HSE06, with the vacuum from r2SCAN+rVV10 run on PbF₄ [I4/mmm, #139], (0 0 1) surface finished: ionization energy I from DFT-HSE06 = 12.16 eV, E_vac − EC (HSE06) = 8.48 eV
r²SCAN run on K3OBr [Pm-3m] finished: mean atomic volume = 28 Å³/atom
r2SCAN+U run on NaBiNi₂O₆ [P312, #149] finished: calculated minimum vertical gap between the valence and conduction bands = 1.42 eV
r²SCAN run on Mg₂HfNb₆O₁₁ [P-3m1, #164], (01-11) surface finished: surface energy = 1.9 J m⁻²
PBE run on BaTh2Pt3 [Cmcm], (010) surface finished: surface energy = 0.2 J m⁻²
G₀W₀@r2SCAN run on α-quartz-type GaAsO4 [P3121] finished: calculated G0W0 band gap = 6.63 eV
r²SCAN run on Ba₃Mo₂O₉ [P6₃/mmc, #194] finished: calculated minimum vertical gap between the valence and conduction bands = 3.01 eV
VASP (PBEsol with hybrid band edges) run on thallium-doped SnO with a dopant concentration of 10^15.8 cm⁻³, annealed at 275 °C after growth at 400 °C, an anion share of 1 and a hydrogen partial pressure of 10^−2.5 bar (remark: hydrogen from H2 or its compound with the anion, whichever gives it the lower chemical potential) finished: log10 hole carrier concentration (cm-3) = 16.28, solid solubility as log10(atoms/cm³) = 18.85, supersaturation (μ − μ_sat) = -0.460 eV
r²SCAN run on Na₆Li₂Ti₇O₁₈ [C222₁, #20] finished: mean atomic volume = 11 Å³/atom
r²SCAN run on Ca₂RuH₆ [Fm-3m, #225] finished: crystal density = 3.35 g/cm^3, energy relative to the most stable decomposition products = -265 meV per atom, atomisation energy per atom = 3.43 eV per atom; vs observed: density 3.32 g/cm³ (fluorite-type metal lattice)
HSE06+D3 run on Pb₂LaO₃I [P2₁/m, #11] finished: net magnetization = 0.0 μB per atom
rev-vdW-DF2 run on PdO2 [P-3m1] finished: net magnetization = 0.0 μB per atom
PBEsol run on ⅔ I + ⅓ H on Si(111) at +0.5% strain finished: grafting energy E_graft = -0.444 eV per site
r²SCAN run on Au2Pb [Pbcn], (001) surface, another cut finished: surface energy = 0.6 J m⁻²
r²SCAN run on kuramite Cu₃SnS₄ finished: crystal density = 4.73 g/cm^3, energy relative to the most stable decomposition products = -19 meV per atom, atomisation energy per atom = 3.78 eV per atom, density of states at the Fermi energy = 0.48 per eV per atom; vs observed: density 4.56 g/cm³ (kuramite)
PBEsol run on SrOs2B2 [Fddd] finished: crystal density = 10.72 g/cm^3, density of states at the Fermi energy = 0.64 per eV per atom
r2SCAN+rVV10 run on Au₃ScO₆ [P-3m1, #164] finished: E_f = -1.1 eV per atom
r2SCAN+U run on BaY₂NiO₅ [Immm, #71] finished: calculated minimum vertical gap between the valence and conduction bands = 2.96 eV; vs observed: band gap 2.3 eV (photoemission and inverse photoemission)
BEEF-vdW run on NbCoGa₅ [P4/mmm, #123] finished: E_f = -0.2 eV per atom
PBEsol run on AlSb grown cation-first on AlGa₃Sb₄ that is strained by +0.9% finished: magnitude of the barrier strain = 0.335 %
VASP (PBE, rigid bands) run on CN|Si1Ge1Si2|F at +0.5% strain with 4×10¹² electrons per cm² finished: electric-field-induced band gap shift = 73 meV, gate voltage = -2.97 V, capacitance-equivalent SiO₂ thickness = 1.95 nm
PBE run on cubic ScN finished: mean atomic volume = 11 Å³/atom; vs observed: volume 11.39 Å³/atom (diffraction)
r2SCAN+rVV10 run on Rb₂Ta₃SnSb₄ [R-3m, #166] finished: crystal density = 7.52 g/cm^3, atomisation energy per atom = 4.49 eV per atom, density of states at the Fermi energy = 0.226 per eV per atom
r2SCAN+rVV10 run on HgPo [Fm-3m] finished: crystal density = 11.41 g/cm^3, energy relative to the most stable decomposition products = 56 meV per atom, atomisation energy per atom = 1.58 eV per atom, density of states at the Fermi energy = 0.60 per eV per atom; vs observed: density 11.1 g/cm³ (halite type)
r²SCAN run on CaY2Cu3Si3 [P-6m2] finished: E_f = -0.6 eV per atom
PET-MAD, by classical dynamics run on CuNb₂PS₂ [P6₃mc, #186], element: Cu, temperature: 600, vacancies: 0 finished: activation energy of copper self-diffusion in the pristine crystal from universal-potential molecular dynamics = 0.44 eV
HSE06+D3 run on AgCuAl₂Te₄ [P-4m2, #115] finished: calculated minimum vertical gap between the valence and conduction bands = 1.72 eV, crystal density = 5.51 g/cm^3, energy relative to the most stable decomposition products = 21 meV per atom
r²SCAN run on ZrPd₂Au [I4/mmm, #139] finished: crystal density = 12.45 g/cm^3, energy relative to the most stable decomposition products = 2 meV per atom, atomisation energy per atom = 5.08 eV per atom, density of states at the Fermi energy = 0.33 per eV per atom
PBE run on Cs₃Rh₆Pb₁₀ [R-3m, #166] finished: mean atomic volume = 36 Å³/atom
r²SCAN run on PuRhBi [F-43m, #216] finished: mean atomic volume = 25 Å³/atom
r²SCAN run on LuZrOs₂ [Fm-3m, #225] finished: net magnetization = 0.0 μB per atom
r²SCAN run on TiAsSeS [P-3m1], (0001) surface finished: surface energy = 0.0 J m⁻²